Calculated properties

compound  space group  system  experiment  method  remark  highest Γ-point phonon frequency [1/cm]
tetragonal Ca8Zn3Ag  P422  -  -  r²SCAN  without LO-TO splitting  178
Hg2SeTe  P3m1  +1.5% uniaxial strain along [1-100]  -  Stillinger-Weber (force field)  without LO-TO splitting  207
monoclinic CsK2Rb2F5  C2/m  -3% [001] uniaxial strain  -  r²SCAN  without LO-TO splitting  248
trigonal NbZrS3Te  P3m1  -  -  HSE06+D3(BJ)  without LO-TO splitting  385
Ru3Pd3Ge2Si  Amm2  -  -  PBEsol  without LO-TO splitting  424
orthorhombic Pb4GeSn3  Amm2  biaxially strained by -2.4% in the (010) plane, cell otherwise fixed  -  PBEsol  without LO-TO splitting  201
black phosphorus  -  -  highest zone-centre phonon 467 cm⁻¹ (orthorhombic A17 black phosphorus, Raman)  optPBE-vdW  without LO-TO splitting  451
trigonal In2AlAs2Sb  P3m1  at the lattice parameters of In2AlP2Sb  -  MACE-MPA-0 (machine-learned potential)  without LO-TO splitting  323
cubic HgZn3Se4  P-43m  -  -  B3LYP+SOC  without LO-TO splitting  189
rhombohedral Lu2NO  R-3m  -  -  MACE-MPA-0 (machine-learned potential)  without LO-TO splitting  434
trigonal BaTiP2S8  P-3  +4.5% (0001) biaxial strain  -  r²SCAN  without LO-TO splitting  606
orthorhombic NiAgSn8  C222  -  -  MACE-MPA-0 (machine-learned potential)  without LO-TO splitting  160
trigonal GePb2Te3  P-3m1  -  -  vdW-DF3-opt1  without LO-TO splitting  128
rhombohedral PdNi2Sn4  R-3m  at 8 GPa  -  MACE-MPA-0 (machine-learned potential)  without LO-TO splitting  228
AgIn2AsSe2  I-4m2  -  -  PET-OMat-S (machine-learned potential)  without LO-TO splitting  207
hexagonal InGaO3  P63/mmc  at 3 GPa  -  r²SCAN  without LO-TO splitting  690
tetragonal Ba3Lu2O7  I4/mmm  at 12 GPa  -  PET-MAD-S 1.6 (machine-learned potential)  without LO-TO splitting  669
tetragonal Be2SSe  P-4m2  at 3 GPa  -  PBEsol  without LO-TO splitting  654
orthorhombic CsBrF2  Pnnm  -  -  PBEsol  without LO-TO splitting  450
Cs2PdF6  P-3m1  at 10 GPa  -  PBEsol  without LO-TO splitting  610
B2 PdAl  Pm-3m  +2.25% shear strain between [110] and [001]  -  HSE06  without LO-TO splitting  244
Zn2SiO4-III  Pnma  -  -  PBEsol  without LO-TO splitting  998
hexagonal Ca2PtAuP2  P-6m2  +4.5% (001) biaxial strain  -  PBEsol  without LO-TO splitting  310
trigonal TaNbInC  P-3m1  -  -  PBEsol  without LO-TO splitting  677